DFT results

With DFT (PBE), we obtain for ZrSe<sub>2</sub> (zirconium diselenide) (space group I-42d) (remark: without LO-TO splitting) a highest phonon wavenumber at q = 0 (without LO–TO splitting) of 260 1/cm.
With DFT (PBEsol), we obtain for YLuSi<sub>2</sub>O<sub>7</sub> (space group C2) ([001] axis strained uniaxially by -1.6%) a conduction-band effective mass of 0.49 m₀.
With MS2, we obtain for TiMoN<sub>2</sub> (space group P-6m2) a calculated band gap of 0.0 eV.
Calculations on SrCeO<sub>3</sub> (strontium cerate) (space group P3m1) (+0.8% biaxial strain parallel to (0001)) with r2SCAN meta-GGA yield a calculated lowest direct band-gap energy E<sub>dir</sub> of 2.194 eV.
Calculations on HfZrTi2O8 (space group Cm) (+1.12% shear strain between [010] and [100]) with DFT (PBEsol) (remark: doubtful) yield a direction-averaged hole mass m<sub>h</sub> (harmonic mean) of 4.479 m₀.
Calculations on Sr<sub>2</sub>Ta<sub>2</sub>Ir<sub>4</sub>Ga (space group C2/m) with LDA (VWN) yield an electronic DOS in a window of about ±0.2 eV centered on the Fermi energy of 0.510 states/eV per atom.
Calculations on CaZn<sub>2</sub> (space group Imma) with PBE+D3 yield a formation energy of -0.3 eV/atom. Experiment gives CaZn2 (Imma) a formation enthalpy of -22.5 kcal/mol (298 K).
Calculations on Hf<sub>3</sub>Zr<sub>4</sub>C<sub>2</sub>N<sub>5</sub> (space group I4mm) (+0.8% biaxial strain parallel to (001)) with DFT (PBEsol) yield a lattice parameter a of 3.249 angstrom, a lattice parameter c of 31.89 angstrom, a density of 9.812 g/cm^3, an average nearest-neighbor distance ⟨d<sub>NN</sub>⟩ of 2.256 angstrom, a shortest center-to-vertex distance in the C coordination polyhedron of 2.210 angstrom and a longest C–X distance (X = first-shell neighbor) of 2.340 angstrom.
Calculations on Ag5LiF6 (space group P-3m1) (-2% biaxial strain in the (0001) plane) with DFT (PBE) yield an atomic volume of 14 A^3/atom.
Calculations on GeSi<sub>3</sub>O<sub>8</sub> (space group C2/m) with DFT (PBEsol) yield a conduction-band effective mass of 0.44 m₀.
With AM05, we obtain for LiPdGa<sub>2</sub> (space group Fm-3m) (+2.4% biaxial strain parallel to (001)) (remark: without LO-TO splitting) a highest phonon wavenumber at q = 0 (without LO–TO splitting) of 376 1/cm.
With PET-OMat-S (machine-learned potential), we obtain for 4H-barium manganite (-1.5% biaxial strain parallel to (11-20)) (remark: not the ground state) a strain energy per atom of 4.807 meV atom⁻¹ and a mean in-plane stress σ<sub>∥</sub> (positive = tensile) of -3.955 GPa.
Calculations on NbZrSn<sub>2</sub>O<sub>8</sub> (space group P-4m2) (using the NbZrTi<sub>2</sub>O<sub>8</sub> cell parameters) with DFT (PBEsol) yield an average nearest-neighbor distance ⟨d<sub>NN</sub>⟩ of 2.043 angstrom and an average Sn-site bond length (4 nearest neighbors) of 2.059 angstrom.
With DFT (PBEsol), we obtain for hexagonal dinickel silicide an atomic volume of 11 A^3/atom. Measurements on it find a volume of 10.22 Å³/atom (diffraction).
Calculations on RuPtCu2Al8 (space group C222) (-0.75% (001) biaxial strain) with PET-MAD-S 1.6 (machine-learned potential) yield an atomic volume of 15 A^3/atom.
With SCAN, we obtain for Al3Ag (space group Pm-3m) an electronic DOS in a window of about ±0.2 eV centered on the Fermi energy of 0.346 states/eV per atom and a Fermi velocity averaged over the Fermi surface of 12.97 10⁵ m/s.
Calculations on LaCo2GeSi (space group I4mm) with DFT (PBEsol) yield an electronic DOS in a window of about ±0.2 eV centered on the Fermi energy of 0.835 states/eV per atom.
Calculations on Nb<sub>2</sub>CN (space group P4/mmm) (-0.5% biaxial strain parallel to (001)) with r2SCAN meta-GGA yield a lattice parameter a of 3.129 angstrom, a lattice parameter c of 4.456 angstrom, a density of 8.064 g/cm^3, an average nearest-neighbor distance ⟨d<sub>NN</sub>⟩ of 2.212 angstrom, a shortest center-to-vertex distance in the C coordination polyhedron of 2.212 angstrom and a longest C–X distance (X = first-shell neighbor) of 2.228 angstrom.
Calculations on Ti<sub>3</sub>Zn (space group Pm-3m) (using the Ti<sub>3</sub>Au cell parameters) with DFT (PBEsol) yield a Fermi velocity averaged over the Fermi surface of 1.847 10⁵ m/s, a G<sub>VRH</sub> of 51.87 GPa, an E<sub>Hill</sub> of 132.8 GPa, a c<sub>11</sub> of 158.2 GPa, a c<sub>12</sub> of 72.26 GPa and a c<sub>44</sub> of 58.84 GPa.
With PET-MAD-S 1.6+D3(BJ) (machine-learned potential), we obtain for In3Ga2PAs4 (space group Imm2) an atomic volume of 25 A^3/atom.
Calculations on Ta2Nb3N5 (space group Immm) with MACE-MPA-0 (machine-learned potential) yield a formation energy of -0.9 eV/atom.
With GFN1-xTB (tight binding), we obtain for SnSi<sub>7</sub> (space group Pm) (+1.5% (100) biaxial strain, out-of-plane dimension fixed) a strain energy per atom of 5.891 meV atom⁻¹ and a mean in-plane stress σ<sub>∥</sub> (positive = tensile) of 2.638 GPa.
Calculations on Y6InGaN8 (space group C2/m) (+1.6% uniaxial strain along [010]) with DFT-LDA yield a longest In–X distance (X = first-shell neighbor) of 2.370 angstrom and an average strain perpendicular to the loading direction of -0.424 %.
With GLLB-SC, we obtain for TiGe2O6 (space group C2) (+3% uniaxial strain along [001]) a conduction-band effective mass of 1.46 m₀.
Calculations on Pb<sub>2</sub>NI (space group R-3m) with SevenNet-0 (machine-learned potential) yield an atomic volume of 27 A^3/atom.
Calculations on Pb<sub>3</sub>VPO<sub>8</sub> (space group R3m) with DFT-LDA yield a direction-averaged hole mass m<sub>h</sub> (harmonic mean) of 1.777 m₀.
With PET-OMAD-S (machine-learned potential), we obtain for CaZrCd<sub>4</sub>Sb<sub>4</sub> (space group P2/m) (remark: doubtful: it relaxed to a cell whose proportions differ from the given one's by over 8%; without LO-TO splitting) a highest phonon wavenumber at q = 0 (without LO–TO splitting) of 176 1/cm.
Calculations on LaYO<sub>3</sub> (lanthanum yttrium oxide) (space group P-3m1) with GW (G0W0@PBE) yield a calculated lowest direct band-gap energy E<sub>dir</sub> of 5.860 eV.
Calculations on Al<sub>2</sub>AsSb (space group P-4m2) (P-4m2 ordered phase) with DFT-LDA yield a calculated band gap of 0.6 eV.
With DFT (PBEsol), we obtain for MoP (space group P-6m2) (-1% biaxial strain in the (0001) plane) an out-of-plane strain ε<sub>⊥</sub> for the (0001) orientation of 0.659 %.
With SevenNet-0 (machine-learned potential), we obtain for CaVS<sub>3</sub> (space group P4mm) (remark: doubtful: it relaxed to a cell whose proportions differ from the given one's by over 8%) an atomic volume of 22 A^3/atom.
With BLYP+D3, we obtain for CdMg<sub>3</sub>Se<sub>2</sub>Te<sub>2</sub> (space group Pm) (remark: doubtful: it includes the strain energy of another functional's geometry) a formation energy of -1.1 eV/atom.